Simulation summary

As measured, TaCo2Al (Fm-3m) has an ordered moment of 0.75 μB (for Co). At the GGA-PBE level, tetragonal TaCo2Al [P4/mmm] shows an electronic density of states near the Fermi level (within about 0.2 eV) of 0.479 states/eV per atom, a mean magnitude of the group velocity on the Fermi surface of 3.359 10⁵ m/s, a spin polarization around the Fermi energy of 56.52 % and a maximum local spin moment of 0.997 μ_B.

In the lab, unstrained BiFeO3 (R3c) shows an ordered moment of 3.75 μB (for Fe). According to GGA-PBE, rhombohedral BiFeO3 [R3c] (-3% biaxial strain in the (10-10) plane, other dimensions held) (remark: not the ground state) has an electronic density of states near the Fermi level (within about 0.2 eV) of 0.623 states/eV per atom, a spin polarization around the Fermi energy of -59.71 %, a maximum local spin moment of 2.905 μ_B, a total energy per atom referenced to zero strain of 12.77 meV/atom and an average in-plane stress (σ_xx + σ_yy)/2 (tensile > 0) of -5.560 GPa.

At the SCAN level, Ru7Rh [Amm2] shows an electronic density of states near the Fermi level (within about 0.2 eV) of 0.781 states/eV per atom.

According to GGA-PBEsol, orthorhombic NbTi2Al6 [C222] has an electronic density of states near the Fermi level (within about 0.2 eV) of 1.062 states/eV per atom.

According to GGA-PBE, hexagonal HfTaN2 [P-6m2] (+0.5% [0001] uniaxial strain) has an electronic density of states near the Fermi level (within about 0.2 eV) of 0.316 states/eV per atom, a mean magnitude of the group velocity on the Fermi surface of 4.958 10⁵ m/s, a total energy per atom referenced to zero strain of 0.378 meV/atom and a stress along the uniaxial loading direction (positive for tension) of 2.632 GPa.

At the r²SCAN level, rhombohedral HgSbSe2 [R-3m] shows an electronic density of states near the Fermi level (within about 0.2 eV) of 0.470 states/eV per atom and a mean magnitude of the group velocity on the Fermi surface of 7.149 10⁵ m/s.

At the rSCAN level, orthorhombic CeNi4Sn [Cmmm] (remark: doubtful) shows an electronic density of states near the Fermi level (within about 0.2 eV) of 1.287 states/eV per atom.

According to GGA-PBEsol, breithauptite (nickel antimonide) [P6_3/mmc] (+1.5% (0001) biaxial strain) has an electronic density of states near the Fermi level (within about 0.2 eV) of 0.627 states/eV per atom and a mean magnitude of the group velocity on the Fermi surface of 5.809 10⁵ m/s.

According to GGA-PBEsol, tetragonal TiNbO4 [I-4m2] (+1.2% (001) biaxial strain) has an electronic density of states near the Fermi level (within about 0.2 eV) of 0.591 states/eV per atom, a spin polarization around the Fermi energy of 40.32 %, a maximum local spin moment of 0.323 μ_B, a total energy per atom referenced to zero strain of 2.926 meV/atom and an average in-plane stress (σ_xx + σ_yy)/2 (tensile > 0) of 3.382 GPa.

At the vdW-DF-cx level, tetragonal ZrWO4 [P4/mmm] shows an electronic density of states near the Fermi level (within about 0.2 eV) of 0.603 states/eV per atom.

According to r²SCAN, rhombohedral GaAlO3 [R3m] (remark: doubtful) has an electronic density of states near the Fermi level (within about 0.2 eV) of 0.032 states/eV per atom.

According to r²SCAN, monoclinic PtCo3Ge2Si2 [Pm] (pressure: 6 GPa) (remark: doubtful: the average over energy may be far from the value at the Fermi level itself, and can even change the other way) has an electronic density of states near the Fermi level (within about 0.2 eV) of 0.328 states/eV per atom.

According to GGA-PBEsol, Si5C3 [Pm] (at 3 GPa) has an electronic density of states near the Fermi level (within about 0.2 eV) of 0.237 states/eV per atom.

At the rSCAN level, LaZn [Pm-3m] shows an electronic density of states near the Fermi level (within about 0.2 eV) of 0.998 states/eV per atom, a mean magnitude of the group velocity on the Fermi surface of 4.194 10⁵ m/s, a G_VRH of 27.09 GPa, a Hill Young's modulus E_H of 68.59 GPa, a C11 of 71.83 GPa and a C12 of 37.30 GPa.

At the GGA-PBE level, trigonal Cd3PSb [P3m1] (pressure: 2 GPa) shows an electronic density of states near the Fermi level (within about 0.2 eV) of 0.266 states/eV per atom.

At the WC level, hexagonal LiHg3 [P6_3/mmc] (+1.2% (0001) biaxial strain) shows an electronic density of states near the Fermi level (within about 0.2 eV) of 0.286 states/eV per atom.